Computed values

formula, symmetry, method, remark, result, experiment
Na5Cu3Au2O10, P-1, r2SCAN+rVV10, -, V/N 12.0 Å3/atom, -
Ti2TcPt intermetallic, Fm-3m, r2SCAN meta-GGA, -, E_f -0.81 eV atom⁻¹, -
cesium silver cerium iodide (Cs2AgCeI6), Fm-3m, r2SCAN+U, the magnetic order is undecided, largest atomic magnetic moment 1.03 μB; μ0M 0.03 T; min(E_non-FM) − EFM 0.0 meV per magnetic atom, -
Cs2NaCeBr6, Fm-3m, r2SCAN+rVV10, -, calculated energy gap 1.16 eV, -
rubidium silver zinc bromide (RbAgZnBr4), I-4, r2SCAN meta-GGA, -, E_f -1.13 eV atom⁻¹, -
tantalum vanadium boride (Ta2V3B10), P6/mmm, DFT (PBE), -, E_f -0.71 eV atom⁻¹, -
rubidium calcium iodide (RbCaI3), Pnma, r2SCAN+rVV10, -, calculated energy gap 3.88 eV, -
La2Ni2O5, Pbam, r2SCAN+U, -, largest atomic magnetic moment 1.57 μB; μ0M 0.00 T; min(E_non-FM) − EFM -89 meV per magnetic atom, -
ThSiO4, I4_1/a, DFT (PBE), -, V/N 12.2 Å3/atom, ThSiO4 (I41/amd): volume 13.43 Å³/atom (diffraction)
wurtzite ZnTe, P63mc, HSE06 hybrid DFT, -, calculated energy gap 2.26 eV, "ZnTe (P63mc): band gap 2.3 eV (nanostructure, micro-photoluminescence of single nanowires at room temperature)"
calcium cadmium sulfide (CaCdS2), F-43m, HSE06 hybrid DFT, -, calculated energy gap 2.84 eV, -
Sr41Zn19, P2/m, r2SCAN meta-GGA, -, calculated energy gap 0.00 eV, -
Pb(OH)3, P1, r2SCAN meta-GGA, -, E_f -1.05 eV atom⁻¹, -
AuSbTe, C2/m, DFT (PBEsol), -, magnetization M 0.00 μ_B/atom, -
lanthanum niobium oxide (LaNbO4), I4_1/a, DD-r2SCANH with spin-orbit coupling, -, calculated energy gap 6.71 eV, "LaNbO4 (C2/c): optical gap 4.35 eV (from a fit that allows for excitons, at an unstated temperature, by diffuse reflectance, on a powder)"
thallium tin iridium sulfide (TlSn2IrS6), P6_3/mcm, r2SCAN meta-GGA, -, E_f -0.59 eV atom⁻¹, -